According to PET-OMat-S (machine-learned potential), Mg3ZnCd2Te6 (magnesium zinc cadmium telluride) [P31m, trigonal] has a Hill shear modulus of 13.62 GPa, a Hill-averaged Young's modulus of 36.21 GPa, a highest Gamma-point phonon wavenumber of the calculated cell of 243.3 1/cm, an energy of mixing ΔE_mix (reference states: MgZnTe2 and MgCdTe2, both in space group P3m1) of -3.097 meV/atom, a Voigt-Reuss-Hill Poisson ratio ν_VRH of 0.329 and a polycrystalline longitudinal sound velocity of 3.425 km/s.
At the MACE-MPA-0 (machine-learned potential) level, Pt3PdSb8 (platinum palladium antimonide) [R-3, rhombohedral] shows a Hill shear modulus of 42.46 GPa, a Hill-averaged Young's modulus of 109.8 GPa, a C11 of 144.2 GPa, a C12 of 58.17 GPa, a C13 of 64.70 GPa and a C33 of 133.9 GPa.
At the MACE-MPA-0+D3(BJ) (machine-learned potential) level, Ti4N4SO [Cm, monoclinic] shows a Hill shear modulus of 16.94 GPa, a Hill-averaged Young's modulus of 41.89 GPa and a highest Gamma-point phonon wavenumber of the calculated cell of 751.2 1/cm.
At the MACE-MPA-0 (machine-learned potential) level, LuRbOS [R3m, rhombohedral] shows a Hill shear modulus of 36.30 GPa, a Hill-averaged Young's modulus of 91.44 GPa, a C11 of 134.4 GPa, a C12 of 47.70 GPa, a C13 of 29.46 GPa and a C33 of 98.87 GPa.
According to PET-OMat-S (machine-learned potential), IrCoNiCu [Pmm2] has a Hill shear modulus of 97.15 GPa, a Hill-averaged Young's modulus of 248.7 GPa, a Voigt-Reuss-Hill Poisson ratio ν_VRH of 0.280, a polycrystalline longitudinal sound velocity of 4.968 km/s, a transverse acoustic velocity vT in polycrystalline form of 2.746 km/s and a θD^el of 397.5 K.
According to MACE-MPA-0 (machine-learned potential), Ni2Ti2GeSi [Pmn21, orthorhombic] has a Hill shear modulus of 79.90 GPa, a Hill-averaged Young's modulus of 205.6 GPa, a Voigt-Reuss-Hill Poisson ratio ν_VRH of 0.287, a polycrystalline longitudinal sound velocity of 6.492 km/s, a transverse acoustic velocity vT in polycrystalline form of 3.550 km/s and a θD^el of 492.5 K.
At the SevenNet-l3i5 (machine-learned potential) level, In2Al2PAs3 [Amm2, orthorhombic] shows a Hill shear modulus of 28.91 GPa, a Hill-averaged Young's modulus of 74.41 GPa, an energy of mixing ΔE_mix (reference states: In4PAs3 and Al4PAs3, both in space group Amm2) of 6.500 meV/atom, a Voigt-Reuss-Hill Poisson ratio ν_VRH of 0.287, an empirically estimated Vickers hardness of 4.365 GPa and a polycrystalline longitudinal sound velocity of 4.711 km/s.
At the Stillinger-Weber (force field) level, Cd8SeSTe6 [Cm, monoclinic] shows a Hill shear modulus of 22.61 GPa, a Hill-averaged Young's modulus of 58.22 GPa, a highest Gamma-point phonon wavenumber of the calculated cell of 328.9 1/cm, an energy of mixing ΔE_mix (reference states: Cd4SeTe3 and Cd4STe3, both in space group Pm) of 0.063 meV/atom, a Voigt-Reuss-Hill Poisson ratio ν_VRH of 0.288 and a polycrystalline longitudinal sound velocity of 3.624 km/s.
At the PBEsol level, 3C-aluminum nitride shows a Hill shear modulus of 117.4 GPa, a Hill-averaged Young's modulus of 295.1 GPa, a C11 of 286.8 GPa, a C12 of 159.8 GPa, a C44 of 177.0 GPa and a Voigt-Reuss-Hill Poisson ratio ν_VRH of 0.257. Experimentally, AlN (P63mc) has a shear modulus of 130.8 GPa and a Poisson's ratio of 0.24 (ceramic). Experimentally, AlN (hexagonal, P63mc) has a Young's modulus of 308 GPa (ceramic).
According to PET-OMat-S (machine-learned potential), K4CdAsP [R3m] has a Hill shear modulus of 7.38 GPa, a Hill-averaged Young's modulus of 19.09 GPa, a highest Gamma-point phonon wavenumber of the calculated cell of 315.1 1/cm, an energy of mixing ΔE_mix (reference states: K4CdP2 and K4CdAs2, both in space group R-3m) of 1.003 meV/atom, a Voigt-Reuss-Hill Poisson ratio ν_VRH of 0.292 and a polycrystalline longitudinal sound velocity of 3.288 km/s.
According to MACE-MPA-0 (machine-learned potential), Cu2O (cuprous oxide) [Pn-3m, cubic] has a Hill shear modulus of 8.61 GPa, a Hill-averaged Young's modulus of 25.19 GPa, a C11 of 130.9 GPa, a C12 of 107.3 GPa, a C44 of 6.95 GPa and a Voigt-Reuss-Hill Poisson ratio ν_VRH of 0.464. In experiments on it, the shear modulus is 10.35 GPa (cuprite), the Young's modulus is 30.12 GPa, the C11 is 121 GPa (cuprite, simple cubic, quoted earlier experiment), the C12 is 105 GPa (cuprite, simple cubic, quoted earlier experiment), the C44 is 12.1 GPa (pulse-echo) and the Poisson's ratio is 0.453 (Cu2O type, 293 K, Hill average from single-crystal elastic constants, ultrasonic pulse).
At the PET-MAD-S 1.6 (machine-learned potential) level, Zr3CN2 [Immm, orthorhombic] shows a Hill shear modulus of 154.9 GPa and a Hill-averaged Young's modulus of 374.7 GPa.
At the PBEsol level, Pb3S2Se [P-3m1, trigonal] shows a Hill shear modulus of 32.11 GPa, a Hill-averaged Young's modulus of 81.32 GPa, a C11 of 98.96 GPa, a C12 of 30.03 GPa, a C13 of 45.31 GPa and a C33 of 82.97 GPa.
At the SevenNet-l3i5 (machine-learned potential) level, In2GaAlO6 (indium gallium aluminum oxide) [R3, rhombohedral] shows a Hill shear modulus of 77.76 GPa, a Hill-averaged Young's modulus of 201.1 GPa, a C11 of 317.4 GPa, a C12 of 143.8 GPa, a C13 of 86.23 GPa and a C33 of 228.6 GPa.
At the PET-OMat-S (machine-learned potential) level, Ni2PAs [P-6m2] shows a Hill shear modulus of 48.28 GPa, a Hill-averaged Young's modulus of 130.8 GPa, a C11 of 209.3 GPa, a C12 of 134.6 GPa, a C13 of 108.0 GPa and a C33 of 231.7 GPa.
At the r2SCAN+D4 level, Ga2AsN [P-4m2] shows a Hill shear modulus of 63.80 GPa, a Hill-averaged Young's modulus of 161.6 GPa, an energy of mixing ΔE_mix (reference states: GaAs and GaN, both in space group F-43m) of 342.8 meV/atom, a Voigt-Reuss-Hill Poisson ratio ν_VRH of 0.266, a polycrystalline longitudinal sound velocity of 5.869 km/s and a transverse acoustic velocity vT in polycrystalline form of 3.312 km/s.
According to PBE, Na3SI [Pm-3m, cubic] has a Hill shear modulus of 11.35 GPa, a Hill-averaged Young's modulus of 28.34 GPa, a C11 of 43.26 GPa, a C12 of 6.61 GPa and a C44 of 8.15 GPa.
According to PET-MAD-S 1.6 (machine-learned potential), ordered Sc0.6Al0.4N [C2/m, monoclinic] has a Hill shear modulus of 169.4 GPa, a Hill-averaged Young's modulus of 401.3 GPa, a highest Gamma-point phonon wavenumber of the calculated cell of 709.3 1/cm, a Voigt-Reuss-Hill Poisson ratio ν_VRH of 0.184, a polycrystalline longitudinal sound velocity of 10.15 km/s and a transverse acoustic velocity vT in polycrystalline form of 6.315 km/s.
At the PET-OMAD-S (machine-learned potential) level, CdZn3TeSe2S [Cm, monoclinic] shows a Hill shear modulus of 23.23 GPa, a Hill-averaged Young's modulus of 61.46 GPa, a highest Gamma-point phonon wavenumber of the calculated cell of 270.5 1/cm, an energy of mixing ΔE_mix (reference states: Zn4TeSe2S and Cd4TeSe2S, both in space group P-42m) of 10.56 meV/atom, a Voigt-Reuss-Hill Poisson ratio ν_VRH of 0.323 and a polycrystalline longitudinal sound velocity of 4.070 km/s.
According to GFN1-xTB (tight binding), Al3GaSbAs3 [R3m] has a Hill shear modulus of 24.73 GPa, a Hill-averaged Young's modulus of 63.76 GPa, a highest Gamma-point phonon wavenumber of the calculated cell of 345.3 1/cm, an energy of mixing ΔE_mix (reference states: Al4SbAs3 and Ga4SbAs3, both in space group P-43m) of -21.84 meV/atom, a Voigt-Reuss-Hill Poisson ratio ν_VRH of 0.289 and an empirically estimated Vickers hardness of 3.734 GPa.
At the MACE-MPA-0 (machine-learned potential) level, antiperovskite PbSr3O [Pm-3m, cubic] shows a Hill shear modulus of 33.66 GPa, a Hill-averaged Young's modulus of 80.70 GPa, a C11 of 81.31 GPa, a C12 of 26.30 GPa, a C44 of 38.53 GPa and a Voigt-Reuss-Hill Poisson ratio ν_VRH of 0.199.
According to PBEsol, ordered Sn0.125Si0.375Ge0.5 [P-43m, cubic] has a Hill shear modulus of 47.92 GPa, a Hill-averaged Young's modulus of 117.6 GPa, an energy of mixing ΔE_mix (reference states: SiGe and SnGe, both in space group F-43m) of 36.60 meV/atom, a Voigt-Reuss-Hill Poisson ratio ν_VRH of 0.227, an empirically estimated Vickers hardness of 7.236 GPa and a polycrystalline longitudinal sound velocity of 5.508 km/s.
At the PET-OMat-S (machine-learned potential) level, intermetallic W2Co3Ir [R-3m, rhombohedral] shows a Hill shear modulus of 120.6 GPa, a Hill-averaged Young's modulus of 312.3 GPa, a highest Gamma-point phonon wavenumber of the calculated cell of 382.9 1/cm, a Voigt-Reuss-Hill Poisson ratio ν_VRH of 0.295, a polycrystalline longitudinal sound velocity of 5.128 km/s and a transverse acoustic velocity vT in polycrystalline form of 2.764 km/s.
At the PET-OMat-S (machine-learned potential) level, Pt2GeSi [P21/m] shows a Hill shear modulus of 50.21 GPa, a Hill-averaged Young's modulus of 135.9 GPa and a highest Gamma-point phonon wavenumber of the calculated cell of 375.1 1/cm.
At the SevenNet-0 (machine-learned potential) level, WGeSi [I4mm, tetragonal] shows a Hill shear modulus of 55.02 GPa, a Hill-averaged Young's modulus of 150.0 GPa, a C11 of 221.4 GPa, a C12 of 147.0 GPa, a C13 of 146.2 GPa and a C33 of 360.3 GPa.
At the PET-OMAD-S (machine-learned potential) level, ZnSc2S4 thiospinel shows a Hill shear modulus of 38.45 GPa, a Hill-averaged Young's modulus of 99.25 GPa, a C11 of 115.6 GPa, a C12 of 60.73 GPa and a C44 of 48.23 GPa.
At the SevenNet-l3i5 (machine-learned potential) level, TiVGe4 [F222] shows a Hill shear modulus of 52.12 GPa, a Hill-averaged Young's modulus of 135.5 GPa, a Voigt-Reuss-Hill Poisson ratio ν_VRH of 0.300, a polycrystalline longitudinal sound velocity of 5.123 km/s, a transverse acoustic velocity vT in polycrystalline form of 2.740 km/s and a θD^el of 365.3 K.
At the PET-OMAD-S (machine-learned potential) level, In2PSb [P3m1] shows a Hill shear modulus of 21.21 GPa, a Hill-averaged Young's modulus of 55.74 GPa, a C11 of 77.90 GPa, a C12 of 39.03 GPa, a C13 of 28.41 GPa and a C33 of 103.1 GPa.
At the rigid-ion Morse (force field) level, SnMg4SiO8 [F-43m, cubic] shows a Hill shear modulus of 57.56 GPa, a Hill-averaged Young's modulus of 153.0 GPa, a highest Gamma-point phonon wavenumber of the calculated cell of 894.0 1/cm, an energy of mixing ΔE_mix (reference states: Mg2SnO4 and Mg2SiO4, both in space group Fd-3m) of 29.05 meV/atom, a Voigt-Reuss-Hill Poisson ratio ν_VRH of 0.329 and a polycrystalline longitudinal sound velocity of 7.429 km/s.
According to PET-OMat-S (machine-learned potential), TiTaNbC3 (titanium tantalum niobium carbide) [P3m1, trigonal] has a Hill shear modulus of 175.3 GPa, a Hill-averaged Young's modulus of 435.4 GPa, a C11 of 510.3 GPa, a C12 of 159.7 GPa, a C13 of 178.8 GPa and a C33 of 471.8 GPa.
At the PET-OMat-S (machine-learned potential) level, Mg3Zn2CdTe6 (magnesium zinc cadmium telluride) [P31m, trigonal] shows a Hill shear modulus of 14.80 GPa, a Hill-averaged Young's modulus of 39.07 GPa, a highest Gamma-point phonon wavenumber of the calculated cell of 248.2 1/cm, an energy of mixing ΔE_mix (reference states: MgZnTe2 and MgCdTe2, both in space group P3m1) of -3.162 meV/atom, a Voigt-Reuss-Hill Poisson ratio ν_VRH of 0.320 and a polycrystalline longitudinal sound velocity of 3.517 km/s.
According to SevenNet-l3i5 (machine-learned potential), intermetallic CoCuAl [F-43m, cubic] has a Hill shear modulus of 17.42 GPa, a Hill-averaged Young's modulus of 50.14 GPa, a C11 of 146.4 GPa, a C12 of 132.4 GPa, a C44 of 31.54 GPa and a Voigt-Reuss-Hill Poisson ratio ν_VRH of 0.439.